NaP (sodium monophosphide) in P2_12_12_1, (001) slab, 5.0 Å film | DFT-HSE06 | ionization potential 3.03 eV
Li4SnPbI8 in P-1 | HSEsol (remark: doubtful: it includes the strain energy of another functional's geometry) | ΔE_mix vs. C2/m Li2SnI4 and C2/m Li2PbI4 0.143 meV per atom
HfSnPtSe6 in R3, sheet, 2 layers | HISS | ionization potential 6.54 eV
VMo2TaS8 in P-6m2, neutral interstitial S, 36-atom cell | PBEsol+DMFT (remark: doubtful: the cells may differ in a second way, such as a distortion that only some of them made, so their differences needn't come from the stated change) | highest long-lived on-site d-electron moment in the paramagnetic (PM) phase 0.539 μB | max. d-shell μ_inst 1.843 μB
Cd3ZnSe3Te in Pm | DFT-HSE06 | calculated widest gap in the density of states around EF 1.538 eV | calculated highest occupied to lowest unoccupied eigenvalue gap 1.538 eV
Y4ON in F222 | SevenNet-0 (machine-learned potential) | volume per atom 20.3 Å^3/atom
Mn3O4 (manganese(II,III) oxide) in I4_1/a, neutral vacant Mn site (site 2 of 2), 28-atom cell | DFT-PBEsol | calculated highest occupied to lowest unoccupied eigenvalue gap 0.193 eV
Sr3NiPtO6 in R-3c, neutral interstitial F, 44-atom cell | r2SCAN+rVV10 | total spin moment ms of the cell 9 μB | highest spin magnetic moment among all atomic sites 1.718 μB
La3BiO3 in C2/m | DFT-HSE06 | heat of formation -2.91 eV per atom
CoCu2Al in R3m | PET-OMat-S (machine-learned potential) | lowest optical phonon frequency at Γ (imaginary shown as negative) 91.03 cm⁻¹
UV2 in Fd-3m, neutral vacant U site, 24-atom cell | DFT-r2SCAN | mean radial displacement of the defect's first coordination shell (positive outward) -0.007 Å | maximum atomic displacement in the host lattice 0.045 Å
CoSbS (cobalt antimony sulfide) in P2_1/c | DFT (LDA) (remark: doubtful: the average over energy may be far from the value at the Fermi level itself, and can even change the other way) | electronic DOS in a window of about ±0.4 eV centered on the Fermi energy 0.294 states/eV per atom
Sr2AlO3H in I4mm, Cd substituting for Al, 1 in 9 | DFT-HSE06 (remark: doubtful: it includes the strain energy of another functional's geometry) | substitution energy E_sub 8.02 eV
KBiSeTe in R3m, (11-20) surface, 8.7 Å film | GAM | E_vac − E_CBM 2.90 eV
SnGeSiO6(11-20) surface in P312, 9.6 Å film | r2SCAN-L | ionization potential 7.74 eV
Sc6Ga2N in Fm-3m | DFT-r2SCAN | electronic DOS in a window of about ±0.2 eV centered on the Fermi energy 0.903 states/eV per atom
BaPt2Al2 in I4/mmm | DFT-r2SCAN | lattice parameter along the a axis 4.240 Å | c 12.04 Å | crystal density 8.919 g/cm³ | average nearest-neighbor distance 2.697 Å | shortest nearest-neighbor distance 2.514 Å
NbS in P-3m1 | HSE03 | electronic DOS in a window of about ±0.4 eV centered on the Fermi energy 0.531 states/eV per atom
B-type scandium oxide, Cd atom occupying a Sc lattice site (site 2 of 3), 1 in 18 | DD-PBE0 | calculated widest gap in the density of states around EF 4.360 eV | calculated highest occupied to lowest unoccupied eigenvalue gap 0.799 eV | total spin moment ms of the cell 1 μB | highest spin magnetic moment among all atomic sites 0.311 μB; vs experimental value: undoped Sc2O3 (Ia-3): optical gap = 5.65 eV (polycrystal, Tauc analysis of the UV absorption edge)
Ag7Cu2 in R-3 | DFT-r2SCAN (remark: doubtful) | electronic DOS in a window of about ±0.4 eV centered on the Fermi energy 0.232 states/eV per atom
CaLaAgTe3 in Cmcm | DFT-r2SCAN | K0 37 GPa
LaHfAu2Ga2 in Amm2, neutral Au vacancy, 24-atom cell, from the pure elements | DFT-PBEsol | ΔEf 2.28 eV
MoCo3 in Pmmn | DFT-r2SCAN | electronic DOS in a window of about ±0.2 eV centered on the Fermi energy 0.638 states/eV per atom | near-EF spin polarization -9.80 % | highest spin magnetic moment among all atomic sites 1.329 μB
Cd4MgHgZn2Te8 in Imm2 | DFT-HSE06 | mean separation ⟨d⟩ between magnesium and its 4 closest neighbors 2.776 Å
HfZr2(001) surface in Cmcm, 5.1 Å film | DFT-r2SCAN | electron work function 4.10 eV
Ti3MnPd4 in P4/mmm, (110) surface, 6.5 Å film | DFT-r2SCAN (remark: doubtful) | electronic DOS in a window of about ±0.2 eV centered on the Fermi energy 0.727 states/eV per atom | near-EF spin polarization -19.38 % | highest spin magnetic moment among all atomic sites 3.748 μB
VIr2Zn in P4/mmm | DFT-r2SCAN | electronic DOS in a window of about ±0.2 eV centered on the Fermi energy 0.721 states/eV per atom | average band velocity magnitude at EF 5.060 10⁵ m/s
K2NbCl2Br4(001) surface in C2/m, 17.7 Å film | DFT-PBEsol (remark: doubtful: the cell may not be fully relaxed) | surface energy 0.08 J m-2
CoNiCu6Al4 in C2/m | EAM (force field) | volume per atom 13.4 Å^3/atom
BaAgGa3 in I4mm | PET-OMat-S (machine-learned potential) | single-crystal elastic constant C44 26.86 GPa | ν (Hill average) 0.279 | aggregate compressional wave velocity VP 3.413 km s⁻¹ | polycrystalline transverse sound velocity 1.890 km s⁻¹ | Debye temperature ΘD from the average sound velocity 217.7 K
La2HfRh4Ge3 in P-4m2, neutral interstitial Hf, 30-atom cell, from the pure elements | optB88-vdW (remark: doubtful: it includes the strain energy of another functional's geometry) | ΔEf 3.45 eV
naquite (iron monosilicide), Mo atom occupying a Si lattice site, 1 in 16 | MACE-MPA-0 (machine-learned potential) | substitution energy E_sub 1.90 eV